First-principles data

TaRh2 in Cmmm, (100) surface, 7.8 Å film | DFT (LDA) | vacuum work function: 4.58 eV
Ni5GaSe8 in I-4m2, point defect P(Se) (next to 1 Ga and 3 Ni), sublattice concentration 1/16 | r2SCAN+rVV10 | density of states N(E) averaged over approximately EF ± 0.4 eV: 0.589 states/eV per atom
Fe2Ga2S5 in P-3m1, sheet, 2 layers | DFT (LDA) (remark: not the ground state) | density of states N(E) averaged over approximately EF ± 0.2 eV: 0.914 states/eV per atom | near-EF spin polarization: -64.11 % | largest atomic spin magnetic moment: 3.050 μB
PdCu2Se4 in Imma, point defect V(Se)^{×} (next to 3 Cu and 1 Pd), 28-atom host supercell | r2SCAN+SOC | density of states N(E) averaged over approximately EF ± 0.4 eV: 0.588 states/eV per atom
Sc2PBi in R-3m, point defect La(Sc), sublattice concentration 1/14 | optB88-vdW | density of states N(E) averaged over approximately EF ± 0.4 eV: 0.397 states/eV per atom
Ti2Rh in I4/mmm, point defect Au(Rh), sublattice concentration 1/9 | DFT-r2SCAN | length of lattice vector a: 3.065 Å | unit-cell edge length c: 9.832 Å | average nearest-neighbor distance at the 8-coordinate dopant site: 2.723 Å | relative change in volume per atom: 1.221 %
Hf5Bi4 in I4/m, (001) surface, 3.8 Å film | DFT-HSE06 (remark: doubtful: it includes the strain energy of another functional's geometry) | surface energy γ: 1.18 J/m²
4Hb-TaSe2, point defect Au(Ta) (site 1 of 2), dopant: Au, 25% | r2SCAN+D3(BJ) | length of lattice vector a: 3.506 Å | unit-cell edge length c: 25.13 Å | average nearest-neighbor distance at the 6-coordinate dopant site: 2.560 Å | relative change in volume per atom: 1.927 %
ScHCl in R-3m, freestanding sheet, 3 monolayers | DFT-r2SCAN | vacuum work function: 3.70 eV
NbNiAs, (100) surface slab, roughly 9 Å in thickness, outermost As sites occupied by P | HISS+SOC | vacuum work function: 5.03 eV
Sn3Pt2S10 in C2/m, freestanding sheet, 2 monolayers | r2SCAN+rVV10 | E_vac − E_CBM: 4.87 eV
BaRh2GaAs in I4mm, Pb substituting for As, 1 in 5 | DFT-r2SCAN | substitution energy E_sub: 1.65 eV
PtCu2 in P-3m1, (11-20) surface, 6.7 Å film | DFT-PBEsol | vacuum work function: 4.72 eV
Na3Bi(0001) surface in P-3c1, d_slab = 14.4 Å | DFT-r2SCAN | E_vac − E_CBM: 2.44 eV
Y4AgAl3(1 1 0) surface in P4/mmm, d_slab = 10.0 Å | r2SCAN+SOC (remark: doubtful: it includes the strain energy of another functional's geometry) | surface energy γ: 1.13 J/m²
Hf3ZrTi2Ge3 in Amm2 | PBEsol+DMFT | maximum dynamically screened moment of a d shell in the paramagnetic state: 0.101 μB | maximum instantaneous local moment of a d shell: 1.631 μB | quasiparticle mass enhancement 1/Z: 1.078
BSe in Fmm2, freestanding sheet, thickness 1 layer | HISS | computed Eg^dir: 4.791 eV | directionally averaged hole effective mass (harmonic mean): 0.207 m0
Na3Ca3AlSb4 in P63mc, Sc substituting for Ca, 1 in 12 | DFT (LDA) (remark: doubtful) | net spin magnetisation per cell: 0.499 μB | largest atomic spin magnetic moment: 0.192 μB
ordered Mg0.5Zn0.5O(1 0 0) surface in P-4m2, d_slab = 11.3 Å | DFT-r2SCAN | E_vac − E_CBM: 3.38 eV
CdZnSSe in Pmn21, (100) surface, 8.1 Å film | PBEsol+D3(BJ) | E_vac − E_VBM: 6.00 eV
CoNi4Al5 in C2/m | DFT-r2SCAN | density of states N(E) averaged over approximately EF ± 0.2 eV: 0.475 states/eV per atom
Sc3Ru2PdIn3(10-10) surface in P-62m, d_slab = 19.8 Å | MS-PBEl (remark: doubtful: it includes the strain energy of another functional's geometry) | surface energy γ: 1.48 J/m²
TeAsI in P21/m, point defect As(I)^{×}, 24-atom host supercell | r2SCAN+D3(BJ) | average outward movement of the atoms coordinating the defect site: -0.356 Å | maximum host-atom displacement Δr_max: 0.438 Å
Pb2SiO4 in Pnma | DFT-PBEsol | cell volume per atom: 15.0 Å^3/atom [experiment: Pb2SiO4 (C2): volume = 16.01 Å³/atom (diffraction)]